Calculated properties

Formula & Symmetry & System & Theory & Remark & ω$_{max}$(Γ) [cm-1] & measured \\
\hline
bronze-phase titania & - & +1.5% axial strain in the [001] direction & DFT-PBEsol & without LO-TO splitting & 825 & TiO2 (C2/m): highest zone-centre phonon 857 cm⁻¹ (nanostructure, Raman spectroscopy) \\
Al$_{6}$As$_{5}$Sb & P-4m2 & at 1 gigapascals & DFT-r2SCAN & without LO-TO splitting & 391 & - \\
Ba$_{2}$CuAu intermetallic & P6$_{3}$/mmc & - & DFT-r2SCAN & without LO-TO splitting & 134 & - \\
bismuth tungsten oxide Bi$_{6}$WO$_{12}$ & R-3 & +1.5% [1-100]/[11-20] shear strain & DFT-PBEsol & without LO-TO splitting & 784 & - \\